DFT (LDA) predicts that diamond (C) has a volume of 6 Å^3/atom. Experiment gives it a volume of 5.67 Å³/atom (323 K, diffraction). DFT-PBEsol gives Ga3In2N5 (R-3m) a volume of 11 Å^3/atom. optB88-vdW gives Bi4P2SeTe5 (P3m1) (-2% biaxial strain in the (10-10) plane) a volume of 31 Å^3/atom. DFT (LDA) gives Ba6ZrSnO2 (P4/mmm) a volume of 31 Å^3/atom. SevenNet-l3i5 (machine-learned potential) gives rock-salt InP (Fm-3m) a volume of 21 Å^3/atom. When InP (F-43m) is measured, the volume is 25.27 Å³/atom (diffraction). PET-OMAD-S (machine-learned potential) predicts that B4MoW (R-3m) (+0.75% biaxial strain in the (10-10) plane) has a volume of 9 Å^3/atom. SevenNet-l3i5 (machine-learned potential) predicts that Ni2Pd (P-3m1) has a volume of 13 Å^3/atom. DFT (LDA) predicts that Ga5N6Y (P-3m1) has a volume of 10 Å^3/atom. PET-OMAD-S (machine-learned potential) predicts that C2Li4N3P (Amm2) (+1.2% uniaxial strain along [001]) has a volume of 14 Å^3/atom. DFT (r2SCAN) gives GeCSn6 (Cm) a volume of 28 Å^3/atom. DFT-PBE predicts that AlAs6Ga3In2 (Cm) has a volume of 26 Å^3/atom. DFT (LDA) gives O2SnZn (P4/nmm) a volume of 16 Å^3/atom.